As measured, InN (P63mc) has a band gap of 0.7 eV (wurtzite, 298 K, approximate). With hybrid DFT (HSE06), we obtain for w-InN a calculated band-gap energy of 0.7 eV.
As measured, PbTiO3 (P4mm) at ambient pressure has a volume of 12.67 Å³/atom (158 K, diffraction). With DFT (r2SCAN), we obtain for cubic PbTiO3 [Pm-3m] (at 8 GPa) a mean atomic volume of 12 Å^3/atom.
Calculations on LaBi2FeO6 [R3] with SCAN yield a net magnetization of 0.5 μB/atom.
In the lab, Si (Fd-3m) shows a smallest direct gap of 3.3 eV (298 K). With hybrid DFT (HSE06), we obtain for diamond cubic Si [Fd-3m] a calculated minimum direct energy gap of 3.361 eV.
With LAK, we obtain for Hf5C2N3 [I4/mmm] (ε_[001] = +2.4%, uniaxial) an average DOS within approximately ±0.2 eV of the Fermi level of 0.221 states/eV per atom.
With DFT-PBEsol, we obtain for In2Ga5As2Sb5 [Cm] a mean atomic volume of 28 Å^3/atom.
As measured, unstrained AlN (adamantine, P63mc) has a band gap of 6.2 eV (300 K). With HSE06@PBE, we obtain for wurtzite AlN [P63mc] (-0.5% uniaxial strain along [0001]) a calculated minimum direct energy gap of 5.533 eV.
Calculations on Al3AgSn [Cm] (at p = 10 GPa) with rSCAN yield a mean atomic volume of 17 Å^3/atom.
With DFT-PBEsol, we obtain for Ti2Ta2Ru5Ni [P4mm] a mean atomic volume of 14 Å^3/atom.
Calculations on Ti2NbN3 [P-3m1] (ε_[0001] = +1.5%, uniaxial) with DFT-PBE yield a unit-cell parameter a of 3.019 angstrom, a lattice parameter c of 7.636 angstrom, a calculated density of 6.354 g/cc, an average distance from each atom to its closest neighbor of 2.140 angstrom, a distance from titanium to the closest atom in its first coordination shell of 2.122 angstrom and a maximum distance from Ti to its first-shell neighbors of 2.139 angstrom.
Experimentally, CoFe (phase not stated) has a band gap of 0 eV (metallic, no gap). Calculations on CoFe [Cmmm] with PBE+rVV10L yield a calculated band-gap energy of 0.0 eV.
Calculations on Mg3SiSe [P3m1] with LAK yield a calculated band-gap energy of 0.3 eV.
Calculations on CsK3Cl4 [Pm-3m] (biaxially strained by +1.6% in the (001) plane) with hybrid DFT (HSE06) yield a calculated band-gap energy of 5.7 eV.
Calculations on RuCo2PtSi8 [Pmmm] with r²SCAN+rVV10 yield an average DOS within approximately ±0.4 eV of the Fermi level of 0.292 states/eV per atom.
With DFT-PBEsol, we obtain for MgZn4O5 [C2/m] (+1.5% uniaxial strain along [001]) (remark: doubtful) a hole effective mass mh* harmonically averaged over directions of 0.884 m_e.
With DFT-PBEsol, we obtain for a sheet of HfTiMoS6 an average DOS within approximately ±0.2 eV of the Fermi level of 0.570 states/eV per atom, a spin polarization near the Fermi level of 11.37 % and a largest local spin magnetic moment μ_spin of 0.615 Bohr magnetons.
Measurements on unstrained Ta2O5 (phase not stated) find a band gap of 3.9 eV. With HSE06@PBE, we obtain for Ta2O5 [Cmmm] (ε_[100] = -3%, uniaxial) a calculated band-gap energy of 4.0 eV.
Experiment gives unstrained Ge2SSe (alloy, Pnma) a smallest direct gap of 1.38 eV (polarised absorption and photoreflectance). With rev-vdW-DF2, we obtain for Ge2SSe [Pmn21] (+0.8% biaxial strain in the (010) plane) a calculated minimum direct energy gap of 1.108 eV.
With DFT-PBE, we obtain for layered LiNiO2 [R-3m] an average DOS within approximately ±0.2 eV of the Fermi level of 0.603 states/eV per atom, a mean Fermi speed of 1.592 10⁵ m/s, a spin polarization near the Fermi level of 99.99 % and a largest local spin magnetic moment μ_spin of 0.771 Bohr magnetons.
Calculations on SnSi3Ge4 [Amm2] (biaxially strained by -2.4% in the (010) plane) with DFT-PBE yield a calculated band-gap energy of 0.0 eV.
With HSE06@PBE, we obtain for SrAu2Se4 [I41/a] a calculated band-gap energy of 1.0 eV.
Calculations on Sc2InGaSe6 [R3] with SevenNet-0 (machine-learned potential) yield an elastic tensor component C44 of 13.55 GPa, a Poisson's ratio (Voigt–Reuss–Hill average) of 0.387, a vL (polycrystal) of 4.002 km/s, a vt (polycrystal) of 1.721 km/s and a Debye characteristic temperature from elastic data of 199.2 K.
Calculations on Na2MnCoAs2 [P-4m2] (biaxially strained by -1.6% in the (110) plane) with DFT-PBEsol (remark: doubtful) yield a unit-cell parameter a of 3.869 angstrom, a lattice parameter c of 6.877 angstrom, a calculated density of 4.998 g/cc, an average distance from each atom to its closest neighbor of 2.544 angstrom, a distance from manganese to the closest atom in its first coordination shell of 2.361 angstrom and a maximum distance from Mn to its first-shell neighbors of 2.361 angstrom.
In experiments on Sr2CaMoO6 (P21/c), the volume is 13.79 Å³/atom (diffraction). Calculations on Sr2CaMoO6 [I4/m] with DFT-PBEsol yield a mean atomic volume of 14 Å^3/atom.